Computed values

We ran PBEsol on V4SnTe8 in No. 216 (remark: without LO-TO splitting) and found that its highest zone-center phonon frequency is 289 cm⁻¹. When Hf2MoSiC4 in P3m1 (+2.25% uniaxial strain along [1-100], other dimensions held) is calculated with PBEsol (remark: without LO-TO splitting), the highest zone-center phonon frequency is 750 cm⁻¹. We ran PET-OMat-S (machine-learned potential) on Mg2Zn5STe6 in No. 160 (remark: without LO-TO splitting) and found that its highest zone-center phonon frequency is 353 cm⁻¹. We ran PBEsol on Al2In2PAsSb2 in No. 42 (remark: without LO-TO splitting) and found that its highest zone-center phonon frequency is 363 cm⁻¹. When NiPdZn2As2 in No. 115 (+0.75% uniaxial strain along [100]) is calculated with PET-OMat-S (machine-learned potential) (remark: without LO-TO splitting), the highest zone-center phonon frequency is 216 cm⁻¹. We ran HSE06 on CaScCu2Ge2 in No. 164 (remark: without LO-TO splitting) and found that its highest zone-center phonon frequency is 249 cm⁻¹. When V2SnWS8 in No. 25 is calculated with rVV10 (remark: without LO-TO splitting), the highest zone-center phonon frequency is 379 cm⁻¹. We ran PBEsol on ZrTiZn in No. 107 (remark: without LO-TO splitting) and found that its highest zone-center phonon frequency is 246 cm⁻¹. When PtCuAl6 in No. 123 is calculated with EAM (force field) (remark: without LO-TO splitting), the highest zone-center phonon frequency is 308 cm⁻¹. We ran r2SCAN on Ge3SiO8 in No. 47 (remark: without LO-TO splitting) and found that its highest zone-center phonon frequency is 896 cm⁻¹. We ran PBEsol on La4SnSe3 in No. 139 (remark: without LO-TO splitting) and found that its highest zone-center phonon frequency is 178 cm⁻¹. We ran PBEsol on Cu4ZrS4 in No. 121 (+1.6% biaxial strain in the (110) plane) (remark: without LO-TO splitting) and found that its highest zone-center phonon frequency is 429 cm⁻¹. When Hf3Ti2In in Cmmm (at 3 GPa) is calculated with HSE06 (remark: without LO-TO splitting), the highest zone-center phonon frequency is 260 cm⁻¹. When Lu2HfO5 in No. 15 (on the lattice of Lu2TiO5) is calculated with HSE06 (remark: without LO-TO splitting), the highest zone-center phonon frequency is 806 cm⁻¹. In the lab, MgV2O6 (C2/m) shows a highest zone-centre phonon of 922 cm⁻¹ (monoclinic brannerite-type, powder, 300 K, Raman). When MgV2O6 in C2/m is calculated with r2SCAN (remark: without LO-TO splitting), the highest zone-center phonon frequency is 1016 cm⁻¹. When Mg2Cd2HgSeTe4 in No. 8 (-2% biaxial strain in the (010) plane) is calculated with PBEsol (remark: without LO-TO splitting), the highest zone-center phonon frequency is 288 cm⁻¹.